DFT results

Within DFT (LDA), Cd₂Zn₂S₃Se (Pm, monoclinic) is found to have an atomic volume of 22.0 Å^3/atom.
Within DFT (LDA), HgZnSTe (R3m, rhombohedral) (at 4 GPa) is found to have an atomic volume of 24.1 Å^3/atom.
Within rigid-ion Morse (force field), ordered Mg₀.₅Zn₀.₅O (Cm, monoclinic) (Cm order) is found to have an atomic volume of 11.8 Å^3/atom.
Within DFT-PBE, AuCuSn₂ (P-3m1, trigonal) (-3.6% uniaxial strain along [0001]) is found to have an atomic volume of 21.4 Å^3/atom.
Within DFT-PBEsol, InGa₂AlSb₄ (P1, triclinic) is found to have an atomic volume of 30.3 Å^3/atom.
Within PBE+D4, In₂AlN₃ (Cmc2₁, orthorhombic) (+2.25% biaxial strain in the (100) plane) is found to have an atomic volume of 14.1 Å^3/atom.
When unstrained BiCl3 (Pna21) is measured, the volume is 27.58 Å³/atom (diffraction). Within DFT-PBEsol, BiCl₃ (Pm-3m, cubic) (+2% biaxial strain in the (001) plane) is found to have an atomic volume of 40.2 Å^3/atom.
Within DFT-PBE, PtPdSi (P3m1, trigonal) is found to have an atomic volume of 15.6 Å^3/atom.
Within DFT-PBE, WCo₇ (Pmm2, orthorhombic) is found to have an atomic volume of 11.4 Å^3/atom.
Within r2SCAN+D3(BJ), WMo3S2Se6 (Cm) (-3% biaxial strain in the (100) plane) is found to have an atomic volume of 19.0 Å^3/atom.
ordered CdS₀.₇₅Se₀.₂₅ (Pm, monoclinic) was studied in DFT-PBE, where its atomic volume equals 27.2 Å^3/atom.
PbZnTe₂ (P3m1, trigonal) was studied in DFT-PBE, where its atomic volume equals 37.6 Å^3/atom.
CuPt-ordered InGaP2 (R3m) was studied in PET-OMAD-S (machine-learned potential), where its atomic volume equals 22.8 Å^3/atom.
Ga2NCl (P-6m2) (at 4 GPa) was studied in rev-vdW-DF2, where its atomic volume equals 17.9 Å^3/atom.
Experimentally, LuTe (Fm-3m) has a volume of 26.48 Å³/atom (diffraction). rock-salt LuTe (Fm-3m) was studied in PBE+D3, where its atomic volume equals 27.2 Å^3/atom.
Mg2HgSeTe2 (I-4m2) (+3.6% biaxial strain in the (001) plane) was studied in r2SCAN+SOC, where its atomic volume equals 31.9 Å^3/atom.